First-principles data

[r2SCAN meta-GGA] SrP2 in P21/c: computed widest gap near the Fermi level = 1.044 eV, computed gap between filled and empty levels = 1.044 eV [experimental value: band gap 1.3 eV (UV-vis spectroscopy)]
[DFT-LDA] In2Al3PAs4 in R3m: computed widest gap near the Fermi level = 0.456 eV, computed gap between filled and empty levels = 0.456 eV
[LAK] Zn6SSe2Te3 in P3m1, As substituting for Se (site 2 of 2), 25% As: computed widest gap near the Fermi level = 0.367 eV, computed gap between filled and empty levels = 0.000 eV
[MN15] trigonal RbMgSbBr6 in #149: computed widest gap near the Fermi level = 5.290 eV, computed gap between filled and empty levels = 5.290 eV
[r²SCAN+rVV10] trigonal YSc3In2N6 in #156: computed widest gap near the Fermi level = 0.898 eV, computed gap between filled and empty levels = 0.898 eV
[PBEsol+D3(BJ)] wurtzite CdTe in P63mc: computed widest gap near the Fermi level = 0.585 eV, computed gap between filled and empty levels = 0.585 eV [experimental value: CdTe (P63mc): band gap 1.47 eV (film, UV-Vis absorption)]
[HISS+SOC] HfSSe, sheet: computed widest gap near the Fermi level = 1.727 eV, computed gap between filled and empty levels = 1.727 eV
[DFT (PBEsol)] orthorhombic Ga3AlP2As2 in #35, neutral P-on-Ga antisite defect (site 2 of 2), supercell of 32 atoms: computed widest gap near the Fermi level = 0.268 eV, computed gap between filled and empty levels = 0.019 eV
[r2SCAN meta-GGA] CoC4N2H4Cl2, sheet (remark: doubtful: the run may have ended in a false, metastable or unconverged electronic or spin state): computed widest gap near the Fermi level = 0.938 eV, computed gap between filled and empty levels = 0.938 eV
[HSE06 hybrid DFT] tetragonal LiCa2NSe in #123, C at the N position, 1 of 8 replaced (remark: doubtful): computed widest gap near the Fermi level = 0.768 eV
[HSE06 hybrid DFT] Cs2Li4AsSb in Pmm2, Pb substituting for Li (next to 1 As, 3 Li and 2 Sb), 1 in 16: computed widest gap near the Fermi level = 1.222 eV, computed gap between filled and empty levels = 0.000 eV
[r²SCAN50] rhombohedral FrRb2Au3Bi2 in #166, Ge at the Bi position, 1 of 8 replaced (remark: doubtful: the step to a band edge, which was taken from another method's bands, may not hold here): computed widest gap near the Fermi level = 2.361 eV, computed gap between filled and empty levels = 2.361 eV
[r²SCAN+rVV10] 3R delafossite YCuO2, Sc at the Cu position, 1 of 7 replaced: computed widest gap near the Fermi level = 1.579 eV, computed gap between filled and empty levels = 0.597 eV [experimental value: undoped YCuO2 (phase not stated): optical gap 3.5 eV]
[DFT (PBEsol)] rhombohedral Ba3W2O9 in #167, Re at the W position, 1 of 4 replaced (remark: doubtful: the cell isn't fully relaxed): computed widest gap near the Fermi level = 2.696 eV, computed gap between filled and empty levels = 0.000 eV
[HSE06+D3(BJ)] In3Ga5Se4S4 in P1, As substituting for S (site 2 of 4), 1 in 8: computed widest gap near the Fermi level = 0.752 eV, computed gap between filled and empty levels = 0.000 eV
[GW (G0W0 from r²SCAN)] 4H-SnS2 in P63mc, Pb substituting for Sn, 1 in 8: computed widest gap near the Fermi level = 1.132 eV, computed gap between filled and empty levels = 1.132 eV [experimental value: undoped SnS2 (4-layer polytype, P63mc): band gap 2.22 eV (optical absorption)]